Computed values

| crystal | space group | system | functional | remark | result | measured |
|---|---|---|---|---|---|---|
| chalcopyrite zinc germanium arsenide | - | - | r²SCAN+D3 | - | bulk modulus 73 GPa | - |
| Tl₂TeI₆ | P2₁/c, no. 14 | - | HSE06, corrected for spin-orbit coupling | - | theoretical least direct gap 2.07 eV | optical gap = 1.47 eV (optical) |
| NaBa₄Sb₃O₁₂ | Im-3m, no. 229 | - | RPBE | - | volume 15 Å³/atom | volume = 14.18 Å³/atom (298 K, diffraction) |
| PbTaSe₂ | P-6m2, no. 187 | - | rev-vdW-DF2 | - | magnetic moment 0.0 μB/atom | - |
| copper sulfate | Pnma, no. 62 | on the r2SCAN structure | HSE06 | on the structure from r²SCAN | electronic permittivity 3.00 | - |
| zircon erbium orthovanadate | - | - | vdW-DF2 | - | volume 14 Å³/atom | volume = 13.17 Å³/atom (diffraction) |
| tetragonal FeTe | P4/nmm | - | rev-vdW-DF2 | - | spin moment of Fe 2.06 μB | ordered moment = 2 μB (for Fe, approximate, slightly off-stoichiometric) |
| Sc5Si3 | P63/mcm | - | r²SCANh | - | formation energy -0.8 eV/atom | formation enthalpy = -719.1 kJ/mol, or -0.9316 eV/atom (solute-solvent drop calorimetry at 1473 K) |
| copper aluminate | Fd-3m, no. 227 | - | HSE06 | - | volume 9 Å³/atom | volume = 9.40 Å³/atom (diffraction) |
| sodium manganese trifluoride | Pnma, no. 62 | - | revPBE | - | theoretical least direct gap 2.70 eV | - |
| tetragonal CsAuCl₃ perovskite | I4/mmm, no. 139 | - | r²SCAN | - | formation energy -1.3 eV/atom | - |
| BaGd2ZnO5 | Pnma | - | PBE+D3 | - | volume 14 Å³/atom | volume = 14.34 Å³/atom (diffraction) |
| rynersonite (calcium metatantalate) | - | - | PBE+D3 | of the electrons alone, at long wavelengths | refractive index 2.22; birefringence 0.208 | - |
| C15 CePt₂ | - | - | revTPSS | - | lattice constant a 7.670 Å | a = 7.73 Å (polycrystal, X-ray diffraction) |
| YAu₃ | Pmmn, no. 59 | - | r²SCAN | - | formation energy -0.8 eV/atom | - |
| yttrium nickel borocarbide | I4/mmm, no. 139 | - | PBEsol | - | bulk modulus 200 GPa | bulk modulus = 201.6 GPa (single crystal, 77 K, from ultrasonic single-crystal elastic constants) |
| NbNi3 | Pmmn | - | PET-OMATPES (a learned potential that was trained on r²SCAN), at its own relaxed structure and not DFT's | - | formation energy -0.2 eV/atom | formation enthalpy = -127.2 kJ/mol (powder, calorimetry) |
| tetragonal Nb₅Ge₃ | - | - | HSEsol | - | formation energy -0.6 eV/atom | - |
| filled skutterudite CeFe₄P₁₂ | - | - | PBEsol | - | theoretical band gap 0.5 eV | optical gap = 0.23 eV (filled skutterudite, optical) |
| spinel mercury chromium sulfide | - | on the r2SCAN structure | G₀W₀@r²SCAN with spin-orbit coupling | - | theoretical band gap 1.0 eV | optical gap = 1.4 eV (spinel, 298 K) |
| sphalerite (zinc sulfide) | - | - | r²SCAN+rVV10 | - | highest phonon at Γ with LO-TO splitting 347 cm⁻¹; LO phonon at Γ 347 cm⁻¹ | zone-centre LO phonon = 350 cm⁻¹ (sphalerite, 298 K, natural grains in sulfide ore, Raman) |
| Eu2W3O12 | C2/c | - | PBEsol | - | lattice constant a 7.694 Å; lattice constant b 11.370 Å; lattice constant c 11.456 Å; cell angle β 109.57 degrees | - |
| Ca2Ge | Pnma | - | BLYP | - | theoretical least direct gap 0.53 eV | - |
| monoclinic germanium phosphide | - | on the r2SCAN+rVV10 structure | diffusion Monte Carlo | - | cohesive energy 3.54 eV per atom | - |